With r2SCAN+D3(BJ)-ATM, we obtain for hexagonal ordered TiSe0.5S0.5 (P-6m2, No. 187) a cell volume per atom of 15.7 Å³ per atom.
Calculations on monoclinic Co3NiSi4 (P21, No. 4) (+4.5% (100) biaxial strain) with GGA-PBE (remark: doubtful: the average over energy may be far from the value at the Fermi level itself, and can even change the other way) yield a mean density of states in a window of roughly ±0.4 eV centred on EF of 0.407 states/eV per atom.
With GGA-PBE, we obtain for hexagonal AgCuAl2 (P-6m2, No. 187) a mean density of states in a window of roughly ±0.2 eV centred on EF of 0.251 states/eV per atom, an average Fermi velocity of 9.016 10⁵ m/s, a direction-averaged Drude plasma frequency of 6.649 eV, an unscreened plasma energy in the basal plane of 6.677 eV, a Drude ħω_p (c-axis component) of 6.593 eV and a ρ0λ averaged over transport directions of 12.04 10⁻¹⁶ Ω m².
Calculations on orthorhombic Sr2GdSb2As2 (Fdd2, No. 43) with PBE+U yield a lattice parameter along the a axis of 15.61 angstrom, a b-axis lattice constant of 18.11 angstrom and a cell length c of 5.993 angstrom.
Calculations on tetragonal Mg2Co3Ni3C2 (P4mm, No. 99) with PET-OMat-S (machine-learned potential) yield a formation energy per atom of -0.13 eV atom⁻¹.
With GGA-PBEsol, we obtain for LuScO2Br2 (P4mm) (-2.4% biaxial strain in the (001) plane) a calculated direct gap Eg,dir of 3.913 eV.
Calculations on orthorhombic ordered Sn0.5Ge0.5 (Pmma, No. 51) with GFN1-xTB (tight binding) yield a cell volume per atom of 28.3 Å³ per atom.
Calculations on MgFBr (P63/mmc) with LAK yield an orientationally averaged effective hole mass (harmonic average) of 1.586 m_0.
With r²SCAN, we obtain for monoclinic TiTa3Nb2C3 (Cm, No. 8) (+1% (001) biaxial strain) a cell volume per atom of 14.0 Å³ per atom.
With MACE-MPA-0 (machine-learned potential), we obtain for BaPO3 (P21/c) a K0 of 37 GPa.
Calculations on trigonal Li2MnN2 (P-3m1, No. 164) (ε_[1-100] = -0.75%, uniaxial) with HSE yield a maximum local spin moment of 3.131 μ_B.
Calculations on cubic MoCoSi (F-43m, No. 216) (-3% (001) biaxial strain) with r²SCAN yield a net magnetization of 0.30 μ_B/atom.
Calculations on bilayer iridate Sr3Ir2O7 (I4/mmm, No. 139) with AM05 yield a calculated energy gap of 0.00 eV. In experiments on it, the band gap is 0.1 eV (single crystal, 10 K, rough extrapolation of the optical conductivity onset).
Calculations on α-quartz SiO2 (P3221, No. 154) with non-SCC DFTB (tight binding) yield an energy difference ΔE with respect to the I4/mmm phase of -20.27 meV/atom.
Calculations on rhombohedral AuAg3In (R3m, No. 160) (+3% (0001) biaxial strain) with GGA-PBEsol yield a calculated energy gap of 0.00 eV.
With r²SCAN, we obtain for tetragonal ordered Hf0.5Zr0.5O2 (I41/a, No. 88) (+3% (001) biaxial strain) a strain energy of 34.71 meV/atom and an average in-plane stress (tensile positive) of 16.24 GPa.
Calculations on trigonal Ti5NbN6 (P-3m1, No. 164) (uniaxially strained by +2.25% along [1-100], zero transverse strain) with GGA-PBEsol yield a mean density of states in a window of roughly ±0.4 eV centred on EF of 0.440 states/eV per atom, a strain energy of 7.505 meV/atom and an applied uniaxial stress (σ > 0 for tension) of 11.15 GPa.
With MACE-MPA-0 (machine-learned potential), we obtain for orthorhombic CsSnI2Br (Imma, No. 74) (C2/m ordered phase) a formation energy per atom of -1.20 eV atom⁻¹.
With GGA-PBEsol, we obtain for tetragonal ordered Mg0.5Cd0.5Te (P4/mmm, No. 123) (uniaxially strained by -1.5% along [001], zero transverse strain) a wavenumber of the lowest-lying optical phonon at the Brillouin zone centre (negative if imaginary) of 26.14 1/cm.
Calculations on YCrSnO5 (P-1) with PBE+U yield a lattice parameter along the a axis of 5.653 angstrom, a b-axis lattice constant of 6.571 angstrom and a cell length c of 7.333 angstrom.
Calculations on cubic Ni (Fm-3m, No. 225) with r²SCAN yield a mean density of states in a window of roughly ±0.2 eV centred on EF of 1.263 states/eV per atom, an average Fermi velocity of 3.478 10⁵ m/s, a spin polarization near the Fermi level of -77.39 % and a maximum local spin moment of 0.734 μ_B. Experiment gives it an ordered moment of 0.6 μB (for Ni, reduced to saturation at 0 K).
With EAM (force field), we obtain for Mo4Ag (Fmmm) (+1.5% uniaxial strain along [010]) a strain energy of 2.897 meV/atom and an applied uniaxial stress (σ > 0 for tension) of 3.836 GPa.
With GGA-PBEsol, we obtain for trigonal La2O2Se (P-3m1, No. 164) (ε_[0001] = +2%, uniaxial) a lattice parameter along the a axis of 4.028 angstrom, a cell length c of 7.239 angstrom, a ρ of 6.348 g/cc, a mean NN distance of 2.554 angstrom, a shortest O–neighbor distance in the first coordination shell of 2.411 angstrom and a maximum first-shell O–neighbour separation r_max of 2.426 angstrom. As measured, unstrained La2O2Se (hexagonal La2O3 type, P-3m1) has a = 4.07, c = 7.124 Å.
Calculations on orthorhombic FeS2 (+2% biaxial strain parallel to (001), zero out-of-plane strain) with r²SCAN yield a me* of 1.56 m_0.